DFT results

## monoclinic InAg2 in C2/m
MACE-MPA-0 (machine-learned potential) results
E_form: -0.03 eV/atom

## monoclinic C7H8N4Te in P21
rVV10 results
isotropic shear modulus μ (Hill approximation): 3.44 GPa
VRH Young's modulus: 9.05 GPa
ν_H: 0.315

## rhombohedral BeCd3Se4 in R3m
rVV10 results
m_h* (harmonic average over directions): 0.184 m_0

## Ag2Sn5 in C2/m
PET-OMat-S (machine-learned potential) results
remark: doubtful
volume: 25.0 Å³/atom

## triclinic C8H5ClN4 in P-1, at 1.5 gigapascals
rVV10 results
remark: without LO-TO splitting
maximum zone-center phonon frequency (no LO-TO splitting): 3139 cm^-1

## orthorhombic CoLaO3 in Imma
HSE06 results
remark: doubtful
calculated min. direct gap: 2.632 eV
experiment: CoLaO3 (R-3c): band gap 0.3 eV (at an unstated temperature, by optical conductivity)

## orthorhombic HgPb2SeTe2 in Imm2
AM05 results
calculated bandgap: 0.00 eV

## monoclinic Rh2Mn2Ba2As3P in C2, at 4.5 gigapascals
r2SCAN+rVV10 results
density of states within about 0.2 eV of the Fermi energy: 0.519 states/eV per atom

## stannite-type ZnCu2SiTe4, uniaxially strained by -1.5% along [110]
r2SCAN results
strain-induced change in total energy: 1.470 meV per atom
uniaxial stress (+ tensile, − compressive): -1.153 GPa

## tetragonal AlInNa2S4 in I-4
PBEsol results
E_form: -1.04 eV/atom

## tetragonal CrN in I4/mmm, -1% (110) biaxial strain
PBEsol results
net magnetic moment μ: 0.00 μB per atom

## orthorhombic BiGaAu6 in Pmm2
PBEsol results
density of states within about 0.2 eV of the Fermi energy: 0.304 states/eV per atom